Computed values

At the LDA (VWN) level, WO2 (tungsten dioxide) (space group P63/mmc) shows a computed band gap of 1.03 eV. At the PBEsol level, ordered Hf0.5Zr0.5O2 (space group P21) ((010) biaxial strain, ε = -1.5%) shows a V/N of 10.8 A^3/atom. At the PET-OMat-S (machine-learned potential) level, ferroelectric sodium nitrite shows a V/N of 13.9 A^3/atom. In experiments on it, the volume is 13.92 Å³/atom (diffraction). At the PBE level, ZB indium phosphide (+2% (001) biaxial strain, out-of-plane dimension fixed) shows a strain energy of 8.338 meV per atom and an average of the two in-plane principal stresses (tension taken as positive) of 2.408 GPa. At the MACE-MPA-0 (machine-learned potential) level, Sc8O8STe3 (space group P4/mmm) shows a V/N of 15.8 A^3/atom. According to optB88-vdW, TaWTe4 (space group P-6m2) has a V/N of 28.0 A^3/atom. At the WC level, Mo2SbS2 (space group P21/m) (-3% biaxial strain in the (001) plane, other dimensions held) shows a density of states N(E) averaged over approximately E_F ± 0.2 eV of 0.311 states/eV per atom. At the PBE+D3(BJ) level, ordered W0.75Mo0.25S2 (space group P-6m2) ((0001) biaxial strain, ε = +4.5%) shows a strain energy of 58.77 meV per atom and an average of the two in-plane principal stresses (tension taken as positive) of 11.41 GPa. At the SevenNet-l3i5 (machine-learned potential) level, monoclinic potassium hexabromostannate ((001) biaxial strain, ε = -1%) (remark: doubtful: it relaxed to a cell whose proportions differ from the given one's by over 8%) shows a strain energy of 0.130 meV per atom and an average of the two in-plane principal stresses (tension taken as positive) of -0.056 GPa. At the PBEsol level, Sr2NbTiO6 (space group P4/mmm) (under an applied pressure of 2 GPa) shows a relative change in volume ΔV/V_0 of -1.045 %. According to PBE, tau-boride V2Co21B6 has a formation energy from the elements of -0.25 eV atom⁻¹. At the PBEsol level, a sheet of FeS (iron(II) sulfide) shows a workfunction of 4.87 eV. At the r2SCAN level, TaNb5C6 (space group P-6) ((0001) biaxial strain, ε = +1%) shows a computed band gap of 0.00 eV. According to PBEsol, HfZr2TaMo2 (space group Imm2) ((001) biaxial strain, ε = -3%) has a density of states N(E) averaged over approximately E_F ± 0.2 eV of 1.020 states/eV per atom, a strain energy of 22.53 meV per atom and an average of the two in-plane principal stresses (tension taken as positive) of -6.589 GPa. At the PBEsol level, KLaSiS4 (space group P21/m) (-1.2% biaxial strain in the (001) plane) shows a strain energy of 1.589 meV per atom and an average of the two in-plane principal stresses (tension taken as positive) of -0.798 GPa. According to PBEsol, Ba3RhNbO7 (space group I4mm) (remark: doubtful) has a density of states N(E) averaged over approximately E_F ± 0.4 eV of 0.225 states/eV per atom.